DFT results

h-BN, -2.4% isotropic strain within the (0001) plane by rVV10 → volume 8.7 Å³ per atom [experiment: unstrained BN (P63/mmc): volume 9.04 Å³/atom (diffraction)]
CoNi3Ge2Si2 (Pm, #6), lattice parameters set to CoPt3Ge2Si2 values by PW91 → density of states within about 0.2 eV of the Fermi level 0.402 states/eV per atom
Sc6AlN7 (C2/m) by SevenNet-0 (machine-learned potential) → bulk modulus 196 GPa
WSSe, 2D form, biaxial in-plane strain ε = +2% by PBE (remark: without LO-TO splitting) → top optical phonon 400 cm⁻¹